First-principles data

formula & space group & case & method & remark & static dielectric constant κ & experimental value \\
\hline
NaCl-type NaBr & - & (111) biaxial strain, ε = -0.75% & DFT (PBE) & - & 6.8 & unstrained NaBr (Fm-3m): static permittivity = 6.4 (table mostly at 300 K) \\
trigonal GaAl$_2$N$_3$ & P3m1 & - & DFT (PBEsol) & - & 9.1 & - \\
O3-NaCoO2 & R-3m & - & DFT (PBEsol) & doubtful & 11.0 & - \\
tetragonal NaMgAs & P4/nmm & - & r2SCAN meta-GGA & - & 15.9 & - \\
wurtzite MgTe & P63mc & - & r2SCAN meta-GGA & - & 7.3 & static permittivity = 6.1 (β, wurtzite) \\
tetragonal ordered Mg$_{0.5}$Zn$_{0.5}$O & P4/mmm & uniaxial [100] strain of +2%, laterally clamped & DFT-LDA & - & 16.6 & - \\
half-Heusler LiZnP & - & +1% strain applied along the [001] axis & DFT (PBEsol) & - & 15.2 & unstrained LiZnP (zincblende, F-43m): static permittivity = 9.6 \\
Al5GaN6 & P31m & -1.5% uniaxial strain along [0001] & DFT (PBEsol) & - & 8.8 & - \\
Mg5S2SeTe2 & I-4m2 & - & DFT (PBE) & - & 7.7 & - \\
3C-GeC & - & (001) biaxial strain, ε = +2% & DFT (PBEsol) & - & 11.3 & - \\
rhombohedral KO$_3$Br & R3m & (0001) biaxial strain, ε = -2% & DFT (PBE) & - & 6.1 & unstrained KO3Br (R3m): static permittivity = 7.3 (298 K, at 2 MHz) \\
MgCdSeTe & P3m1 & - & DFT (PBEsol) & doubtful & 9.5 & - \\
trigonal Ga$_5$AlP$_6$ & P3m1 & (0001) biaxial strain, ε = -1% & DFT (PBE) & - & 12.0 & - \\
tetragonal ordered Hf$_{0.5}$Zr$_{0.5}$O$_2$ & P$\bar{4}$m2 & (001) biaxial strain, ε = -1.6% & DFT (PBE) & - & 58.1 & Hf0.5Zr0.5O2 (ferroelectric orthorhombic, Pca21): static permittivity = 40 (film, 10 nm, C-V measurement) \\
pyrite-type CdS2 & Pa-3 & +2% uniaxial strain along [111] & DFT (PBEsol) & - & 14.6 & - \\
orthorhombic HfGeO$_4$ & Cmmm & (001) biaxial strain, ε = +1% & DFT-LDA & - & 20.0 & - \\
A-La$_2$O$_3$ & - & (11$\bar{2}$0) biaxial strain, ε = -1.5% & DFT (PBEsol) & - & 24.9 & unstrained La2O3 (hexagonal, P-3m1): static permittivity = 30 \\
β-Si$_3$N$_4$ & - & +1.6% biaxial strain in (0001), no Poisson relaxation & DFT (PBEsol) & - & 8.3 & unstrained Si3N4 (P63/m): static permittivity = 7.9 (ceramic, hot-pressed, at 10 GHz) \\
hexagonal WSeTe & P6$_3$mc & (0001) biaxial strain, ε = -1.5% & PBE+D3(BJ) & - & 16.0 & - \\
cubic ordered Ga$_{0.25}$Al$_{0.75}$N & P$\bar{4}$3m & at 12 GPa & DFT (PBEsol) & - & 8.4 & - \\
zinc-blende BeS & F$\bar{4}$3m & - & DFT (PBEsol) & - & 7.3 & - \\
cubic Ba$_2$ZrPbO$_6$ & Fm$\bar{3}$m & - & DFT (PBE) & - & 45.7 & - \\
cubic Ba$_2$CaMoO$_6$ & Fm$\bar{3}$m & - & DFT (PBE) & doubtful & 54.4 & - \\
cubic TiPtSi & F$\bar{4}$3m & - & DFT (PBE) & - & 23.5 & - \\